DFT results

According to rev-vdW-DF2, trigonal SnGeS₃ (P3̄1m, trigonal) has a DOS near EF (about ±0.2 eV) of 0.462 states/eV per atom, a polycrystalline shear modulus in the Voigt-Reuss-Hill approximation of 14.74 GPa, a modulus of elasticity (Hill average) of 38.17 GPa, a single-crystal elastic constant C11 of 78.24 GPa, a single-crystal elastic constant C12 of 30.66 GPa and a single-crystal elastic constant C13 of 12.81 GPa.
According to rVV10, monoclinic CuRhF₆ (C2/m, monoclinic) (C2/m-type order, 100% pairs of dissimilar atoms) has a DOS near EF (about ±0.4 eV) of 0.590 states/eV per atom, a spin polarisation near the Fermi level of -78.52 % and a largest on-site spin moment of 0.764 μ_B.
According to HSE, rhombohedral Nb₃ZrSe₈ (R3̄m, rhombohedral) (-1.2% equibiaxial strain in (0001)) has a DOS near EF (about ±0.4 eV) of 0.349 states/eV per atom.
At the GGA-PBEsol level, hexagonal Y₂Mg₂O₅ (P6₃/mmc, hexagonal) shows a bulk modulus B of 126 GPa.
At the HSEsol level, rhombohedral Na₂CsP (R3̄m, rhombohedral) shows a V/N of 31.2 Å³/atom.
At the GGA-PBEsol level, Hf3ZrS8 (Pmmm) shows a V/N of 19.3 Å³/atom.
At the r²SCAN+D3(BJ) level, triclinic C₃H₆N₁₀O₃ (P1, triclinic) (P = 8 GPa) (remark: doubtful) shows an a-axis lattice constant of 3.743 Å and a distance from O to its farthest first-shell neighbor of 1.264 Å. Measurements on C3H6N10O3 (P1) find a = 3.994, b = 6.999, c = 7.979 Å (single crystal, 296 K, single-crystal XRD, on the paper's own axes).
According to TM, tetragonal ordered PbZr₀.₅Ti₀.₅O₃ (P4/mmm, tetragonal) has a calculated bandgap of 1.73 eV.
According to r²SCAN, triclinic Ga₂HgO₂Se₂ (P1, triclinic) has a polycrystalline shear modulus in the Voigt-Reuss-Hill approximation of 22.50 GPa, a modulus of elasticity (Hill average) of 58.98 GPa, a ν_VRH of 0.311, a speed of sound (longitudinal, polycrystalline) of 3.617 km/s and a polycrystalline shear wave velocity of 1.895 km/s.
According to PET-OMat-S (machine-learned potential), TiNi6Ge (P4/mmm) has a single-crystal elastic constant C44 of 115.2 GPa, a ν_VRH of 0.297, a speed of sound (longitudinal, polycrystalline) of 6.034 km/s, a polycrystalline shear wave velocity of 3.240 km/s and a Debye temperature derived from elastic moduli of 477.0 K.
According to GGA-PBEsol, orthorhombic MoV₂O₈ (Cmm2, orthorhombic) has a V/N of 12.8 Å³/atom. As measured, it has a volume of 13.18 Å³/atom (diffraction).
According to GGA-PBEsol, cubic barium hexafluorostannate (BaSnF₆) (Fm3̄m, cubic) (+0.8% equibiaxial strain in (111)) has an elastic strain energy of 0.232 meV atom⁻¹ and an average in-plane stress (tensile positive) of 0.185 GPa.
According to MS-PBEl, Sc4Ag2HgAl (R-3m) has a DOS near EF (about ±0.2 eV) of 0.685 states/eV per atom.
According to PBEsol+DMFT, A15 AuTi₃ has a calculated bandgap of 0.00 eV. In experiments on AuTi3 (Pm-3n), the band gap is 0 eV (A15, a metal, no gap).
At the rVV10 level, B2 scandium antimonide shows a DOS near EF (about ±0.2 eV) of 1.367 states/eV per atom.
According to r²SCAN+D3(BJ), monoclinic sulfur (S) (C2/m, monoclinic) (P = 4 GPa) has a distance from S to its farthest first-shell neighbor of 1.868 Å and a volume change of -14.91 %.